{"formula": "Cd5SSe2Te2", "sg": "No. 44", "xc": "GGA-PBEsol", "ΔHf [eV per atom]": -0.37}
{"formula": "lanthanum palladium silicide (LaPd2Si2)", "sg": "No. 139", "case": "+0.75% biaxial strain parallel to (001)", "xc": "GGA-PBE", "mean atomic volume [A^3/atom]": 18.6}
{"formula": "hexagonal LiO", "sg": "No. 194", "case": "+1.5% biaxial strain parallel to (0001)", "xc": "GW (G0W0 from PBE)", "calculated direct band gap [eV]": 5.361, "experiment": "unstrained LiO (P63/mmc): optical gap = 3.0 eV (powder, 295 K, UV/Vis diffuse reflectance)"}
{"formula": "yttrium scandium aluminum nitride (YScAl4N6)", "sg": "No. 8", "case": "-0.75% biaxial strain parallel to (001)", "xc": "SCAN", "effective mass of electrons [m₀]": 0.46}